Simulation summary

MoSeTe in #186; DFT (r2SCAN); calculated smallest direct gap: 1.393 eV
ZnCaF₄ in #88, (0 0 1) surface plane, thickness t = 5.6 Å; DFT (PBE); calculated smallest direct gap: 5.066 eV
zinc-blende AlP in F-43m, (110) surface, 15.5 Å film; DFT-LDA; calculated smallest direct gap: 1.588 eV; vs observed: bulk AlP (F-43m): smallest direct gap = 3.6 eV (298 K, at zone centre)
Al₂InSb₃ in #156, (112̄0) surface plane, thickness t = 8.9 Å; DFT (r2SCAN); calculated smallest direct gap: 1.421 eV
MoWSe₄ in #51, two-dimensional (2D) nanosheet, N = 3 layers; HSE06@PBE; calculated smallest direct gap: 1.643 eV; vs observed: bulk MoWSe4 (alloy, P63/mmc): smallest direct gap = 1.6 eV (80 K, reflectance)
NaCl-type SnSe, (0 0 1) surface plane, thickness t = 14.9 Å; MS2 (remark: doubtful: the gap is so narrow that the bands may be crossed or inverted); calculated smallest direct gap: 0.145 eV; vs observed: bulk SnSe (Pnma): smallest direct gap = 1.3 eV
Si3N4, (0001) film, about 7 Å thick; DFT-LDA; calculated smallest direct gap: 1.917 eV
Sn₂MgO₃ in #11, (0 1 0) surface plane, thickness t = 4.0 Å; PBE0@PBE; calculated smallest direct gap: 4.187 eV
SnMgCS in #160, (112̄0) surface plane, thickness t = 3.8 Å; PBE+D3; calculated smallest direct gap: 1.012 eV
cubic BN, (1 1 0) surface plane, thickness t = 5.1 Å; DFT-LDA; calculated smallest direct gap: 3.169 eV; vs observed: BN (hexagonal (h-BN), P63/mmc): smallest direct gap = 6.4 eV (film, 300 K, photocurrent spectroscopy)
rock-salt RbCl in Fm-3m, (001) surface, 9.8 Å film; PBE0@PBE; calculated smallest direct gap: 6.780 eV; vs observed: bulk RbCl (Fm-3m): band gap = 8.3 eV
RbInBr4 in P21/c; DFT (PBEsol); calculated smallest direct gap: 1.959 eV
AlGa₃S₆ in #8, (0 1 0) surface plane, thickness t = 7.3 Å; DFT (PBE) (remark: doubtful: the cells may differ in a second way, such as a distortion that only some of them made, so their differences needn't come from the stated change); calculated smallest direct gap: 1.474 eV
SiGe in #186; DFT (PBE); calculated smallest direct gap: 0.332 eV
InAlP2, (11-20) film, about 8 Å thick ({110} on the underlying cubic axes), with Sb for the outermost P; HSE03; calculated smallest direct gap: 1.899 eV
LuF₃ in #164, (101̄0) surface plane, thickness t = 6.6 Å; HSE06@PBE; calculated smallest direct gap: 9.838 eV
PdHfO3 in R-3, (11-20) surface, 5.5 Å film; DFT (PBE) (remark: doubtful: the cells may differ in a second way, such as a distortion that only some of them made, so their differences needn't come from the stated change); calculated smallest direct gap: 1.026 eV
orthorhombic GeS in Pnma, sheet, 2 layers; DFT-LDA; calculated smallest direct gap: 1.272 eV; vs observed: bulk GeS (Pnma): smallest direct gap = 1.6 eV (single crystal, room-temperature absorption)
ZrGeO₄ in #88; HSE06@PBE; calculated smallest direct gap: 6.130 eV
CuAgS in #63, (0 1 0) surface plane, thickness t = 10.3 Å; DFT (PBE); calculated smallest direct gap: 0.899 eV; vs observed: bulk CuAgS (room-temperature orthorhombic (beta), Cmc21): band gap = 0.9 eV (optical diffuse reflectance)
MoWTe4 in C2/m, sheet, 4 layers; rVV10; calculated smallest direct gap: 0.901 eV
monoclinic NaOH; DFT (r2SCAN); calculated smallest direct gap: 3.666 eV
cubic BAs in #216, (1 1 0) surface plane, thickness t = 21.9 Å; HSE06@PBE; calculated smallest direct gap: 2.236 eV; vs observed: bulk BAs (F-43m): smallest direct gap = 4.12 eV (298 K, ellipsometry)
InAlYN₃ in #156, (112̄0) surface plane, thickness t = 9.7 Å; r2SCAN0; calculated smallest direct gap: 2.295 eV